Computed values

With GW (G0W0 from PBE), we obtain for ordered YSc₀.₅In₀.₅N₂ (#10) a calculated direct band gap of 1.488 eV. With HSE06@PBE, we obtain for GaAlO₃ (#8) (biaxially strained by +1.5% in the (100) plane) a calculated direct band gap of 5.042 eV. In the lab, GaAlO3 (alloy, R-3c) shows a band gap of 6.45 eV (film, XPS energy-loss onset). With HSE06, we obtain for h-BN (P63/mmc) (+3% uniaxial strain along [1-100]) a calculated direct band gap of 4.704 eV. As measured, BN (hexagonal (h-BN), P63/mmc) has a smallest direct gap of 6.4 eV (film, 300 K, photocurrent spectroscopy). With HSE06@PBE, we obtain for SiGeO4 (Cmmm) (+3% uniaxial strain along [001], other dimensions held) a calculated direct band gap of 4.042 eV. Calculations on Mg₆ZnSe₇ (#166) with PBE yield a calculated direct band gap of 1.394 eV. With PBE, we obtain for MgCdO2 (P4/mmm) a calculated direct band gap of 2.148 eV. With PBEsol0, we obtain for ZnGeN₂ (zinc germanium nitride) (#160) a calculated direct band gap of 1.282 eV. Measurements on ZnGeN2 (Pna21) find a band gap of 3.3 eV (approximate value). Calculations on Na₆BiSbO₈ (#3) with PBE yield a calculated direct band gap of 0.936 eV. Calculations on ordered Hf₀.₅Zr₀.₅GeO₄ (#3) with HSE06@PBE yield a calculated direct band gap of 5.165 eV. With PBE0@PBE, we obtain for CdSnO₃ (cadmium metastannate) (#155) (biaxially strained by +1.6% in the (11-20) plane) a calculated direct band gap of 2.670 eV. In experiments on unstrained CdSnO3 (Pnma), the band gap is 3.0 eV (powder). With PBE, we obtain for ordered Ga₀.₂Al₀.₈As₀.₈Sb₀.₂ (#160) (-2.4% (0001) biaxial strain, out-of-plane dimension fixed) a calculated direct band gap of 0.277 eV. With PBE0@PBE, we obtain for a sheet of Pd2TeSeS2 (+2% biaxial strain in its plane) a calculated direct band gap of 2.872 eV. Calculations on Hg₃Zn₂CdS₃Se₃ (#157) with HSE06@PBE yield a calculated direct band gap of 1.081 eV. Calculations on ordered In₀.₄Al₀.₆P₀.₆As₀.₄ (#160) (biaxially strained by +2.4% in the (0001) plane) with PBEsol yield a calculated direct band gap of 1.176 eV. Calculations on ordered Hf₀.₂₅Zr₀.₇₅O₂ (#12) (-1.5% [010] uniaxial strain) with BLYP yield a calculated direct band gap of 3.738 eV. With PBEsol, we obtain for PbSn₅C₆ (#156) a calculated direct band gap of 0.383 eV.